Computed values

Within HSE06@PBE, monoclinic Li2CO3 (C2/m) is found to have a calculated smallest direct gap of 6.803 eV. In experiments on Li2CO3 (C2/c), the optical gap is 7.5 eV (roughly, between 7.1 and 7.6 eV by the onset's assumed shape, at 295 K, by reflection electron energy loss spectroscopy).

Within SCAN, monoclinic Al3Ta3N8 (Pm) is found to have a calculated smallest direct gap of 2.802 eV.

trigonal MgBrI (P3m1) (+1.6% uniaxial strain along [11-20]) was studied in GW (G0W0 from PBE), where its calculated smallest direct gap equals 4.824 eV.

Within PBEsol, orthorhombic BaPbTi2O6 (Pmm2) (on the lattice of BaPbZr2O6) is found to have a calculated smallest direct gap of 1.884 eV.

rhombohedral NaYF4 (R-3m) was studied in HSE06, where its calculated smallest direct gap equals 8.843 eV.

Within r2SCAN+D3(BJ), tetragonal SnZnO2 (P4mm) (at 2 GPa) is found to have a calculated smallest direct gap of 1.403 eV.

Within LDA, Tl2ClI (Amm2) is found to have a calculated smallest direct gap of 1.475 eV.

Within GW (G0W0 from PBEsol), anatase TiO2 (I41/amd) (+1% uniaxial strain along [110], other dimensions held) is found to have a calculated smallest direct gap of 3.898 eV. Measurements on unstrained TiO2 (anatase, I41/amd) find a smallest direct gap of 3.98 eV (experiment quoted from earlier work).

Within GFN1-xTB (tight binding), monoclinic GeSi5N8 (Pm) (-1% uniaxial strain along [010]) is found to have a calculated smallest direct gap of 4.086 eV.

trigonal Y2InN3 (P-3m1) (on the lattice of Sc2InN3) was studied in PBEsol, where its calculated smallest direct gap equals 1.613 eV.

A sheet of Bi2Te3 (-0.5% biaxial strain in its plane) was studied in PBE0@PBE, where its calculated smallest direct gap equals 2.437 eV.

orthorhombic Al3P2As (C222) (+0.8% biaxial strain in the (001) plane) was studied in RPBE, where its calculated smallest direct gap equals 1.501 eV.

trigonal MgCdZn2O4 (P3m1) (+1.5% biaxial strain in the (11-20) plane) was studied in PBE0@PBE, where its calculated smallest direct gap equals 2.699 eV.

Within HSE06@PBE, trigonal InAlPAs (P3m1) (-0.8% biaxial strain in the (0001) plane) is found to have a calculated smallest direct gap of 1.298 eV.

Within GFN1-xTB (tight binding), bulk Janus 3R-MoSSe (-1% biaxial strain in the (0001) plane) (remark: doubtful: it relaxed to a cell whose proportions differ from the given one's by over 8%) is found to have a calculated smallest direct gap of 1.432 eV.

RbAgI2 (P-3m1) (at 2 GPa) was studied in PBE, where its calculated smallest direct gap equals 2.383 eV.